Computed values

KNa2Sb (R3m, #160)
functional: PET-MAD-S 1.6 (machine-learned potential)
E_f: -0.52 eV per atom

KPN2 (Fd-3m, #227), at the lattice parameters of RbPN2
functional: PET-OMat-S (machine-learned potential)
remark: without LO-TO splitting
maximum zone-center phonon frequency (no LO-TO splitting): 1213 1/cm

K2CaCdBi2 (P-4m2, #115), at the lattice parameters of K2CaCdSb2
functional: HSEsol
calculated direct band gap: 0.703 eV

Nb4V2C3 (P31m, #157)
functional: HSE06
single-crystal elastic constant C33: 451.8 GPa
single-crystal elastic constant C44: 72.86 GPa
Hill-averaged Poisson ratio: 0.327
longitudinal acoustic velocity (polycrystalline average): 7.133 km s⁻¹
aggregate shear-wave velocity VS: 3.617 km s⁻¹
Debye temperature from elastic wave velocities: 515.7 K

CrSi2-type TaGe2, under 20 GPa
functional: r2SCAN
volumetric strain: -9.416 %

NaAg2ScCl6 (R-3, #148), +1% [1-100] uniaxial strain
functional: r2SCAN
atomic volume: 24.0 Å^3/atom

CsLiGeF6 (P312, #149)
functional: PBEsol+D3(BJ)
E_f: -2.82 eV per atom

Al3BN2Sb2 (P3m1)
functional: MACE-MPA-0 (machine-learned potential)
remark: doubtful: the cell is unstable against strain in DFT
single-crystal elastic constant C11: 117.5 GPa
single-crystal elastic constant C12: 51.36 GPa
single-crystal elastic constant C13: 9.04 GPa
single-crystal elastic constant C33: 89.78 GPa
single-crystal elastic constant C44: -27.55 GPa

Mg6SiO8 (Fm-3m, #225)
functional: DD-RSH-CAM+SOC
calculated electronic band gap: 9.14 eV

Ag2Te (P212121)
functional: r2SCAN
remark: without LO-TO splitting
maximum zone-center phonon frequency (no LO-TO splitting): 160 1/cm

Sr2YAgF8 (I4/mmm)
functional: r2SCAN+D3(BJ)-ATM
remark: doubtful
hole eff. mass (directional harmonic avg.): 7.412 m_0

MgCu2S2 (P-3m1)
functional: mBEEF
atomic volume: 15.4 Å^3/atom

PdTe2 (P-3m1, #164)
functional: HSE06+D3(BJ)
min. optical phonon freq. at Γ (imag. as negative): 61.90 1/cm

fluorite-type AuIn2
functional: PBEsol+D3
DOS near EF (about ±0.2 eV): 0.329 states/eV per atom
Fermi-surface average of vF: 11.94 10⁵ m/s

AcLaTl2SeS3 (Pm, #6)
functional: optB86b-vdW
remark: doubtful
conduction-band effective mass: 0.82 m_0

ordered La3As1.5P0.5 (Cm, #8), +0.5% [100] uniaxial strain
functional: SevenNet-0 (machine-learned potential)
E_strained − E_unstrained: 0.071 meV atom⁻¹
uniaxial stress σ (positive in tension): 0.141 GPa

Nb4CuIn (I422, #97)
functional: SevenNet-0 (machine-learned potential)
Voigt–Reuss–Hill shear modulus: 31.79 GPa
modulus of elasticity (Hill average): 89.75 GPa
single-crystal elastic constant C11: 195.8 GPa
single-crystal elastic constant C12: 157.2 GPa
single-crystal elastic constant C13: 150.4 GPa
single-crystal elastic constant C33: 215.1 GPa

CsRbTe (F-43m, #216)
functional: PBEsol
remark: without LO-TO splitting
maximum zone-center phonon frequency (no LO-TO splitting): 78 1/cm

Ni2In2Ge (P-3m1, #164)
functional: MS2
remark: doubtful: it includes the strain energy of another functional's geometry
E_f: -0.19 eV per atom

ordered Mg0.75Zn0.25O (Pm-3m, #221)
functional: PBEsol on HSE06 bands with spin–orbit coupling
directionally averaged electron mobility at 300 K: 312.8 cm2/V·s
electron mobility μe in the loading direction at T = 300 K: 312.8 cm2/V·s
electron mobility μe at 300 K averaged over directions normal to the stress axis: 312.8 cm2/V·s

NbPt2Cu (P4/mmm, #123)
functional: SOGGA
calculated electronic band gap: 0.00 eV

CuAlBr4 (I-4, #82), at the lattice parameters of CuAlCl4
functional: PBEsol0
calculated electronic band gap: 4.99 eV
experiment: unstrained CuAlBr4 (P-42c): optical gap 4.39 eV (powder, diffuse reflectance onset)

ordered Hf2.5Zr0.5C (C2/m, #12)
functional: PBEsol
E_f: -0.44 eV per atom

Au2ZnSiTe4 (I-4, #82)
functional: r2SCAN+rVV10
calculated direct band gap: 0.201 eV